Computed values

MACE-MPA-0 (machine-learned potential) run on Mn3Pt (space group P4mm) (remark: not the ground state; doubtful) finished: volume per atom = 13.5 Å3/atom [experiment: Mn3Pt (Pm-3m): volume 14.08 Å³/atom (diffraction)]
PBEsol run on trigonal Li3TbBi2 (space group P-3m1) finished: volume per atom = 22.2 Å3/atom [experiment: volume 22.48 Å³/atom (200 K, diffraction)]
HISS run on monoclinic CaSrAu4 (space group C2/m) finished: volume per atom = 24.6 Å3/atom
r²SCAN run on β-Sn (space group I41/amd), +1.2% biaxial strain in the (100) plane finished: volume per atom = 27.8 Å3/atom [experiment: unstrained Sn (I41/amd): volume 27.06 Å³/atom (298 K, diffraction)]
PBEsol run on Ga2At3 (space group I41/amd), +0.75% biaxial strain in the (110) plane finished: volume per atom = 35.0 Å3/atom
r²SCAN+D3(BJ)-ATM run on cubic Ba4Au (space group Pm-3m) finished: volume per atom = 55.6 Å3/atom
rVV10 run on orthorhombic iodine trifluoride (space group Cmc2_1), at 4 GPa finished: volume per atom = 15.2 Å3/atom
PET-OMat-S (machine-learned potential) run on trigonal CaLa2Te3 (space group P-3m1) finished: volume per atom = 33.7 Å3/atom
LAK run on cubic TiV2Ru (space group F-43m), at 6 GPa finished: volume per atom = 14.0 Å3/atom
r²SCAN run on hexagonal silver(I) telluride (space group P6_3/mmc) finished: volume per atom = 23.0 Å3/atom [experiment: Ag2Te (P21/c): volume 22.58 Å³/atom (295 K, diffraction)]
HSE06 run on tetragonal TaWMoRh (space group P4mm) finished: volume per atom = 15.7 Å3/atom
PBEsol run on YScIn2N4 (space group P4/mmm) finished: volume per atom = 12.8 Å3/atom
SevenNet-0 (machine-learned potential) run on rhombohedral InGa3P3Sb (space group R3m), +1% biaxial strain in the (0001) plane finished: volume per atom = 24.5 Å3/atom
r²SCAN run on orthorhombic BaCa2O3 (space group Immm) finished: volume per atom = 17.0 Å3/atom
PBEsol run on rhombohedral Ba2La4SO7 (space group R3m) finished: volume per atom = 21.0 Å3/atom
LDA run on W2SiGe (space group Cmmm) finished: volume per atom = 14.6 Å3/atom